Simulation summary

Within LDA, ordered W0.5Mo0.5S2 (Pmmn) is found to have a computed band gap of 0.72 eV. Experimentally, W0.5Mo0.5S2 (alloy, P63/mmc) has a band gap of 1.4 eV (photoluminescence at ambient conditions).

Within GGA-PBE, the (10-11) mitrofanovite Pt3Te4 surface (6.9 Å thick layer) is found to have a density of states within about 0.2 eV of the Fermi level of 0.436 states/eV per atom.

Within GGA-PBEsol, the (101) theta-CuAl2 surface (9.5 Å thick layer) is found to have a density of states within about 0.2 eV of the Fermi level of 0.403 states/eV per atom.

O_{N} (3-fold site) in GaB2N3 (Imm2) (1-in-15 replacement) was studied in r²SCAN, where its substitution energy equals 0.69 eV.